Calculated properties

formula; space group; system; functional; remark; result; experiment
Cl6 In1 P1; P312, no. 149; -; r2SCAN+D3(BJ); -; softest optical mode frequency at q = 0 (negative if unstable) -58.84 cm⁻¹; -
In2SnGeSe4; P2/m; -; DFT-HSE06; without LO-TO splitting; highest phonon wavenumber at q = 0 (without LO–TO splitting) 152 cm⁻¹; -
Cl1 H1 K1 Na1 O1; Pm, no. 6; -; DFT-PBEsol; doubtful; harmonic average of the effective mass of holes over crystal directions 2.908 mₑ; -
Sr-Ca-Ga compound SrCa2Ga4; Immm, no. 71; (001) biaxial strain, ε = +1.2%; DFT-HSE06; -; computed bandgap 0.0 eV; -
Zr-Ta-Rh compound Zr2TaRh; P4/mmm, no. 123; -; DFT-PBEsol; -; "basal-plane ρλ 8.301 10⁻¹⁶ Ω m²; ρ_0 × λ (∥ c) 13.75 10⁻¹⁶ Ω m²"; -
Ta-Al compound Ta2Al; Fmmm, no. 69; -; DFT-PBEsol; -; "near-Fermi-level density of states (DOS, window half-width ≈ 0.2 eV) 0.685 states/eV per atom; mean Fermi velocity ⟨v_F⟩ 4.411 10⁵ m/s; ħω_p (directional average) 5.302 eV; product of resistivity and electron mean free path, averaged over directions 10.30 10⁻¹⁶ Ω m²"; -
C15 LaNi2; Fd-3m; -; DFT-r2SCAN; without LO-TO splitting; highest phonon wavenumber at q = 0 (without LO–TO splitting) 215 cm⁻¹; -
bismuth niobium oxide BiNbO4; C2, no. 5; same cell size and shape as BiVO4; DFT-PBEsol; -; computed bandgap 3.4 eV; unstrained BiNbO4 (phase not stated): band gap = 2.6 eV
HfSe2; R-3m; +1.5% biaxial strain in the (0001) plane; DFT (LDA); -; "E_strain 4.400 meV atom⁻¹; half-trace of the in-plane stress tensor (compression negative) 1.964 GPa"; -
MoNi; Pmma; -; DFT (LDA); -; softest optical mode frequency at q = 0 (negative if unstable) 78.13 cm⁻¹; -
titanium nitride Ti2N; P-3m1, no. 164; -; AM05; -; atomic volume 12 Å³/atom; Ti2N (I41/amd): volume = 12.58 Å³/atom (diffraction)
O7 Si2 Y2; Fd-3m, no. 227; -; MACE-MPA-0 (machine-learned potential); -; "longitudinal wave velocity of the polycrystalline aggregate 8.739 km s⁻¹; aggregate shear-wave velocity V_S 4.868 km s⁻¹; elastic-constant Debye temperature T_D 738.9 K"; -